Simulation summary

- Li2NbBiO6 in R-3, (11-20) surface plane, 7.9 Å film: PBE0@PBE theoretical band-gap energy 3.09 eV
- beta-GaSe in P63/mmc, 2D sheet, 3 layers: PBE0@PBE theoretical band-gap energy 2.63 eV [observed: GaSe (P63/mmc): band gap 2.3 eV (film, 3 layers, 77 K, scanning tunnelling spectroscopy)]
- InGaAlSb3 in Imm2, (100) surface plane, 6.7 Å film: HSE06 theoretical band-gap energy 0.43 eV
- AlZr in P-6m2, (11-20) surface plane, 7.7 Å film: r²SCAN theoretical band-gap energy 0.00 eV [observed: bulk AlZr (Cmcm): band gap 0 eV (metallic, no gap)]
- Ni3CuSn2 in P-6m2, (11-20) surface, 6.5 Å film: r²SCAN theoretical band-gap energy 0.00 eV
- AlMo in Cmmm: PBE theoretical band-gap energy 0.00 eV
- ZrSi2N4 in Imma: GFN1-xTB (tight binding) theoretical band-gap energy 0.64 eV
- NiTe, (10-10)-oriented slab, about 14 Å thick, with Se for the outermost Te: LDA theoretical band-gap energy 0.00 eV